PBE+SOC predicts that ordered Zr0.5Ti0.5Si (No. 11) ((010)-plane biaxial strain: +1%) has a theoretical electronic band gap of 0.00 eV.

DFT (LDA) gives PbSiCSn (No. 25) (at the lattice parameters of GeSiCSn) (remark: doubtful) a mean density of states in a window of roughly ±0.2 eV centred on EF of 0.271 states/eV per atom and an avg. Fermi velocity vF of 8.257 10⁵ m/s.

DFT-PBE gives NbZrTi2O8 (No. 119) a mean density of states in a window of roughly ±0.4 eV centred on EF of 0.237 states/eV per atom, a spin polarisation in the vicinity of the Fermi level of 30.43 % and a largest local spin magnetic moment μ_spin of 0.492 Bohr magnetons.

SevenNet-0 (machine-learned potential) gives LuTaO4 (No. 115) a frequency of the lowest Γ-point optical mode (negative values denote imaginary frequencies) of -121.8 cm⁻¹.

PW91 gives NbTiGe2Si2 (No. 22) a mean density of states in a window of roughly ±0.2 eV centred on EF of 0.297 states/eV per atom.

DFT-PBEsol gives CsCl-type AlRu (-1% [111] uniaxial strain) a frequency of the lowest Γ-point optical mode (negative values denote imaginary frequencies) of 320.1 cm⁻¹.

MACE-MPA-0 (machine-learned potential) predicts that Co3Ni3Cd2C2 (No. 99) has a frequency of the lowest Γ-point optical mode (negative values denote imaginary frequencies) of 83.50 cm⁻¹.

DFT-r2SCAN gives MgLa2VO6 (R-3) a net spin moment of 0.10 μB per atom.

DFT-r2SCAN predicts that ordered Cs0.75Rb0.25 (No. 225) ((111)-plane biaxial strain: -1%) has a mean density of states in a window of roughly ±0.2 eV centred on EF of 0.989 states/eV per atom and an avg. Fermi velocity vF of 4.664 10⁵ m/s.

SevenNet-0 (machine-learned potential) gives PrHg2 (P6/mmm) (+2.4% shear strain between [1-100] and [0001]) (remark: not the ground state) an energy relative to the unstrained structure of 0.809 meV atom⁻¹ and a shear stress τ of 0.407 GPa.

PBE+D3(BJ)+SOC predicts that SnS2 (No. 122) (remark: doubtful: it includes the strain energy of another functional's geometry) has an energy per atom referenced to the P63mc structure of 121.5 meV atom⁻¹.

MACE-MPA-0 (machine-learned potential) predicts that IrRhNiAl3 (No. 156) (remark: without LO-TO splitting) has a maximum zone-center phonon frequency (no LO-TO splitting) of 316 cm⁻¹.

DFT-r2SCAN gives wurtzite BeSe (P63mc) a V/N of 17.3 Å^3/atom.

DFT-PBEsol gives ordered Ge0.5Si0.5O2 (No. 12) a theoretical electronic band gap of 2.96 eV.

Experimentally, CrSBr (Pmmn) has an ordered moment of 3.09 μB (orthorhombic FeOCl-type, for Cr, 1.8 K, neutron powder diffraction). DFT-PBEsol gives CrSBr (No. 59) a largest local spin magnetic moment μ_spin of 2.777 Bohr magnetons.

DFT-r2SCAN predicts that TaNb5N6 (No. 44) (-1% [001] uniaxial strain) has a cell parameter a of 2.960 angstrom, a lattice parameter b of 17.29 angstrom, a lattice constant c of 5.060 angstrom, a density of 9.355 g cm⁻³, an average nearest-neighbor distance of 2.217 angstrom and a minimum first-shell coordination distance d_min of Ta of 2.207 angstrom.

DFT-r2SCAN gives ordered Sn0.0625Ge0.1875Si0.75 (No. 160) ((0001)-plane biaxial strain: -0.75%) a (0001) out-of-plane strain of 0.291 %.

GFN1-xTB (tight binding) predicts that ordered Ge0.5Si2.5N4 (No. 6) (-1.5% [010] uniaxial strain) has a theoretical electronic band gap of 3.90 eV.

rev-vdW-DF2 predicts that SnO (No. 31) has an energy per atom referenced to the Cmc21 structure of -39.37 meV atom⁻¹.

LAK predicts that CeNiSn (No. 194) (remark: doubtful: the gap is so narrow that the bands may be crossed or inverted) has a theoretical minimum vertical band gap of 0.118 eV.

Experimentally, CsAu (Pm-3m) at ambient pressure has an optical gap of 2.6 eV (optical absorption). DFT-PBEsol predicts that CsCl-type CsAu (Pm-3m) (at 2 GPa) has a theoretical electronic band gap of 0.61 eV.

RPBE gives HfWO4 (No. 7) (remark: doubtful: the average over energy may be far from the value at the Fermi level itself, and can even change the other way) a mean density of states in a window of roughly ±0.4 eV centred on EF of 0.361 states/eV per atom.

DFT (LDA) predicts that YScSi2O7 (No. 5) ((001)-plane biaxial strain: -1.5%) has a hole eff. mass (directional harmonic avg.) of 2.501 mₑ.

DFT-PBE predicts that BaCaFeNbO6 (No. 216) has a density of 5.374 g cm⁻³, an average nearest-neighbor distance of 2.167 angstrom, a cell parameter a of 8.050 angstrom and a mean Ba-site bond distance (CN = 12) of 2.846 angstrom.

DFT-r2SCAN predicts that an isolated sheet of MnMgSSe (remark: not the ground state; doubtful) has an ionisation energy of 5.95 eV.

DFT-PBEsol gives LaInNi2O6 (No. 146) a ΔHf of -1.71 eV/atom.

DFT-PBEsol predicts that FeNbO4 (F222) has a cell parameter a of 5.416 angstrom, a lattice parameter b of 5.418 angstrom, a lattice constant c of 9.911 angstrom, a density of 4.859 g cm⁻³ and an average nearest-neighbor distance of 1.963 angstrom.

AM05 gives ordered Ga0.75Al0.25P0.5Sb0.5 (No. 25) (remark: doubtful: it includes the strain energy of another functional's geometry) a ΔHf of -0.22 eV/atom.

DFT-PBE predicts that a sheet of ZnHgBr4 (+2.4% biaxial strain in its plane) (remark: without LO-TO splitting) has a maximum zone-center phonon frequency (no LO-TO splitting) of 143 cm⁻¹.

SCAN gives PtNiAl2 (P21) (+0.8% biaxial strain in the (010) plane) (remark: doubtful) a mean density of states in a window of roughly ±0.2 eV centred on EF of 0.193 states/eV per atom.

Experiment gives SnO2 (cassiterite, P42/mnm) a density of 7 g/cm³ (synthetic). DFT-PBEsol gives anatase-type SnO2 (No. 141) a cell parameter a of 4.014 angstrom, a lattice constant c of 10.25 angstrom, a density of 6.062 g cm⁻³ and an average nearest-neighbor distance of 2.064 angstrom.

DFT-PBEsol predicts that Cs2CaCl4 (I4/mmm) has a V/N of 34.5 Å^3/atom.